ABW-type CsCoPO4 (P21/c): calculated and measured properties

Volume: calculated: r2SCAN+U 16.83 Å³/atom | expt.: 16.73 Å³/atom (diffraction)